crystal & symmetry & system & theory & remark & result & measured \\
\hline
CsNa$_{2}$As & R$\bar{3}$m & - & DFT (r2SCAN) & - & electron effective mass 0.13 m₀ & - \\
In$_{5}$SbAs$_{4}$ & I4/mmm & - & r²SCAN-L & - & density of states within about 0.2 eV of the Fermi energy 0.556 states/eV per atom & - \\
C6H4Br2O2S & Pc & +2% biaxial strain in the (001) plane & PET-MAD-S 1.6+D3(BJ) (machine-learned potential) & - & average volume per atom 14.1 Å³/atom & - \\
Ti$_{2}$PtAl$_{3}$ & P6$_{3}$/mmc & - & MS-B86bl & doubtful & heat of formation -0.73 eV per atom & - \\
Si2S3 & P-31m & - & r²SCAN+rVV10 & - & average volume per atom 19.2 Å³/atom & - \\
silicon disulfide & C2 & - & DFT-PBEsol & - & average S-site bond length (2 nearest neighbors) 2.141 Å & - \\
La$_{5}$AuS$_{8}$ & I$\bar{4}$ & - & DFT-PBEsol & - & calculated direct band gap 1.409 eV & - \\
MgAl2O4 spinel & Fd-3m & +0.75% uniaxial strain along [111] & DFT-PBEsol & - & average volume per atom 9.6 Å³/atom & unstrained MgAl2O4 (Fd-3m): volume = 9.42 Å³/atom (diffraction) \\
NiPdSn$_{2}$S$_{6}$ & Cm & at the lattice parameters of PdPtSn$_{2}$S$_{6}$ & rev-vdW-DF2 & - & harmonic mean of the directional hole effective masses 2.237 m₀ & - \\
HfPdCu & I4mm & -1.5% biaxial strain in (110), no Poisson relaxation & r²SCAN+D3(BJ)-ATM & - & density of states within about 0.2 eV of the Fermi energy 0.354 states/eV per atom; mean Fermi speed 5.381 10⁵ m/s; strain energy 9.987 meV per atom; average in-plane stress (tensile positive) -7.021 GPa & - \\
La$_{3}$Y$_{5}$ScGa$_{6}$ & F222 & - & DFT-PBEsol & - & cell length a 6.409 Å; unit-cell parameter b 12.58 Å; c 19.23 Å; density 5.677 g cm⁻³; ⟨d$_{NN}$⟩ 2.841 Å & - \\
V$_{5}$W$_{2}$ & I4/mmm & - & PET-OMat-S (machine-learned potential) & - & heat of formation -0.02 eV per atom & - \\
AuVS$_{2}$ & R$\bar{3}$m & at 15 GPa & PET-MAD-S 1.6 (machine-learned potential) & - & average volume per atom 15.3 Å³/atom & AuVS2 (P63/mmc) at ambient pressure: volume = 16.49 Å³/atom (diffraction) \\
Ba$_{3}$Ni$_{2}$O$_{5}$ & Cmmm & - & BEEF-vdW & - & calculated VBM–CBM gap 0.00 eV & - \\
Ti$_{3}$Pd$_{2}$PtIn$_{3}$ & P$\bar{6}$2m & [0001] axis strained uniaxially by +3.6% & DFT-PBEsol & - & density of states within about 0.2 eV of the Fermi energy 0.648 states/eV per atom; spin polarization near the Fermi level 11.32 %; maximum local spin moment 0.302 Bohr magnetons; uniaxial stress (+ tensile, − compressive) 2.154 GPa & - \\
Mg$_{7}$MnO$_{8}$ & P4/mmm & [110] axis strained uniaxially by -1% & PBEsol+DMFT & - & calculated VBM–CBM gap 3.69 eV & - \\
La$_{3}$CP & Cmcm & - & DFT (r2SCAN) & - & density of states within about 0.2 eV of the Fermi energy 0.856 states/eV per atom; Hill-averaged shear modulus G$_{H}$ 32.22 GPa; Hill-averaged Young's modulus 81.64 GPa; Poisson's ratio from the Hill-averaged bulk and shear moduli 0.267; longitudinal sound velocity v$_{l}$ (polycrystalline) 4.059 km s⁻¹; polycrystalline transverse sound velocity 2.289 km s⁻¹ & - \\
Li$_{4}$Pd$_{2}$GaAl & P$\bar{6}$m2 & - & DFT (r2SCAN) & - & density 4.428 g cm⁻³; ⟨d$_{NN}$⟩ 2.543 Å; cell length a 4.315 Å; c 7.845 Å; average Li-site bond length (11 nearest neighbors) 2.779 Å & - \\
Mg$_{4}$Pt$_{3}$In & P4/mmm & - & DFT (r2SCAN) & - & cell length a 4.218 Å; c 7.569 Å; density 9.832 g cm⁻³; ⟨d$_{NN}$⟩ 2.777 Å & - \\
MgHf2C & R3m & - & SevenNet-0 (machine-learned potential) & - & bulk elastic modulus 91 GPa & - \\
HfAlGe & Cmcm & - & rMS-RPBEl & - & heat of formation -0.48 eV per atom & - \\
Pb$_{3}$Ge$_{2}$Sn & I$\bar{4}$m2 & - & DFT (r2SCAN) & - & heat of formation 0.18 eV per atom & - \\
MgSiAsP & P1 & P1 atomic arrangement with 58% mixed pairs & SCAN & - & electron effective mass 0.35 m₀ & - \\
MgGeTeO$_{6}$ & P312 & - & evGW0@r²SCAN & - & calculated VBM–CBM gap 6.06 eV & - \\
Sc$_{4}$TiMnCo$_{6}$ & P$\bar{3}$m1 & - & DFT-PBEsol & - & heat of formation -0.34 eV per atom & - \\
CuSn$_{2}$As$_{3}$ & Cc & [100], [010] shear strain component = +1.5% & PET-OMAD-S (machine-learned potential) & - & strain energy 0.441 meV per atom; shear component of the stress tensor 0.386 GPa & - \\
Cr$_{2}$OTeBr$_{2}$ & Pmmn & at 1 GPa & r²SCAN+rVV10 & - & density of states within about 0.4 eV of the Fermi energy 0.362 states/eV per atom; spin polarization near the Fermi level 80.95 %; maximum local spin moment 3.193 Bohr magnetons & - \\
post-perovskite CaPtO$_{3}$ & - & [100], [010] shear strain component = +1.5% & TASK & - & calculated VBM–CBM gap 1.72 eV & - \\
Sr$_{4}$As$_{2}$O & I4mm & - & hybrid DFT (HSE06) & - & calculated direct band gap 1.894 eV & - \\
Fe6InSb & P4/mmm & - & DFT-PBEsol & - & density of states within about 0.2 eV of the Fermi energy 0.914 states/eV per atom; spin polarization near the Fermi level -42.58 %; maximum local spin moment 2.360 Bohr magnetons & - \\
Sr3Ca3Si10 & C2 & - & DFT-PBEsol & - & density of states within about 0.4 eV of the Fermi energy 0.346 states/eV per atom & - \\
Y4HfGe3O14 & R-3m & - & SevenNet-0+D3(BJ) (machine-learned potential) & without LO-TO splitting & top zone-centre optical mode 767 cm⁻¹ & - \\